Simulation summary

Sn2Mn5ScC2 in I4/mmm, no. 139 by DFT-PBE → near-E_F spin polarization -34.83 %, largest local spin magnetic moment μ_spin 2.792 μB
SbVC2, two-dimensional crystal by DFT-PBEsol (remark: doubtful) → conduction band minimum below the vacuum level 5.3 eV
MoZrN2 in P4/mmm by DFT-PBEsol → mean atomic volume 11 Å³/atom
Pb2HfTiO6 in R3m by DFT (r2SCAN) → calculated minimum vertical band gap 3.144 eV
rosiaite-type NiSb2O6 by SevenNet-0 (machine-learned potential) (remark: without LO-TO splitting) → highest phonon wavenumber at q = 0 (without LO–TO splitting) 617 1/cm
CdI2-type MgBr2 by PBE+D3(BJ) → lattice parameter along the a axis 3.814 angstrom, c 6.264 angstrom, theoretical density 3.874 g/cm^3, mean nearest-neighbour (NN) spacing 2.670 angstrom, shortest center-to-vertex distance in the Br coordination polyhedron 2.670 angstrom, maximum first-shell Br–neighbour separation r_max 2.670 angstrom; vs experiment: a = 3.82 Å (CdI2 type), density = 3.7 g/cm³ (298 K)
Ca2NiVO6 in Fm-3m by PBE+U → mean atomic volume 11 Å³/atom
WMoO6 in P4/mmm, at 12 GPa by DFT (r2SCAN) → calculated minimum vertical band gap 0.582 eV
Sn2CGe in P-4m2, no. 115 by PBEsol+SOC (remark: doubtful: it includes the strain energy of another functional's geometry) → formation energy per atom 0.6 eV per atom
Mg3CaH8 in Immm, no. 71, pressure: 1.5 GPa by DFT-PBEsol → CBM effective mass 0.58 m_e
TiZrSn2O6 in P4/mmm, no. 123 by DFT-PBEsol → lattice parameter along the a axis 4.040 angstrom, c 7.992 angstrom, theoretical density 6.016 g/cm^3, mean nearest-neighbour (NN) spacing 2.129 angstrom
Hf2SrSnO6 in P4/mmm, no. 123, pressure: 12 GPa by rVV10 → calculated bandgap energy 3.1 eV
AlAgSeTe in Cc, no. 9, under biaxial strain of -1.2% in the (001) plane by PET-OMAD-S (machine-learned potential) → mean atomic volume 27 Å³/atom
AuCu3-type Sn3Th by DFT-PBEsol → lowest zone-center optical phonon frequency (negative if imaginary) 79.20 1/cm
GeSi4C5 in I-4m2, on the lattice of SnSi4C5 by DFT-PBE → mean nearest-neighbour (NN) spacing 1.948 angstrom, mean distance between the germanium site and the 4 closest atoms 2.012 angstrom
RuSbS in P21/c, no. 14, uniaxial strain ε = +1.5% along [010] by DFT-PBEsol → maximum first-shell Ru–neighbour separation r_max 2.774 angstrom, mean lateral strain ε_lat -0.320 %
Ag3PO3 in R3c, no. 161 by MACE-MPA-0 (machine-learned potential) → lowest zone-center optical phonon frequency (negative if imaginary) 38.63 1/cm
Sn2W2SSe7 in Pm, no. 6 by DFT (LDA) → formation energy per atom -0.4 eV per atom
Al4NiRu2Mn in Cmmm, no. 65 by RPBE → average DOS within approximately ±0.4 eV of the Fermi level 0.498 states/eV per atom, near-E_F spin polarization -41.19 %, largest local spin magnetic moment μ_spin 2.147 μB
CuSe in P4/nmm, no. 129 by PBE+D3(BJ) → lowest zone-center optical phonon frequency (negative if imaginary) 112.0 1/cm
Nb2SrCaO6 in P4/mmm, no. 123 by DFT-PBEsol → formation energy per atom -2.9 eV per atom
CdI2-type SnSe2, uniaxial strain ε = +1% along [1-100] by DFT (LDA) → energy difference ΔE with respect to the unstrained lattice 0.736 meV per atom, applied uniaxial stress (σ > 0 for tension) 0.947 GPa
CaCu5-type Co5Y, +2.25% biaxial (0001) strain at constant perpendicular cell length by DFT-PBEsol → mean nearest-neighbour (NN) spacing 2.489 angstrom, shortest center-to-vertex distance in the Y coordination polyhedron 2.856 angstrom, maximum first-shell Y–neighbour separation r_max 3.149 angstrom
Hg4SeTe3 in R3m, no. 160 by MACE-MPA-0 (machine-learned potential) → mean atomic volume 36 Å³/atom
ReSTe, two-dimensional crystal, constrained to the WSTe lattice by DFT (LDA) → average DOS within approximately ±0.2 eV of the Fermi level 1.001 states/eV per atom
NiAs-type BiNi in P63/mmc, no. 194 by DFT (r2SCAN) → average DOS within approximately ±0.2 eV of the Fermi level 0.621 states/eV per atom, mean Fermi speed 6.408 10⁵ m/s
Al2AsSb in R3m, no. 160, uniaxial strain ε = +2% along [11-20] by DFT-PBE → mean atomic volume 27 Å³/atom
GeBi2Te4 in R-3m, no. 166 by GFN1-xTB (tight binding) → mean atomic volume 28 Å³/atom; vs experiment: volume = 29.61 Å³/atom (diffraction)
LaCN2Cl in P21/m, no. 11, under biaxial strain of +3% in the (001) plane by optB88-vdW → hole effective mass (harmonic mean over directions) 3.040 m_e
LiNbO3-type SnMnO3, under biaxial strain of +2% in the (0001) plane by DFT-PBEsol → out-of-plane strain normal to (0001) -2.166 %
SrCa3Si8 in C222 by DFT-PBEsol (remark: doubtful) → average DOS within approximately ±0.4 eV of the Fermi level 0.275 states/eV per atom
Al2PAs in P-4m2, no. 115, [100]–[001] shear strain: +4.5% by PET-OMAD-S (machine-learned potential) → energy difference ΔE with respect to the unstrained lattice 7.037 meV per atom, shear component of the stress tensor 2.300 GPa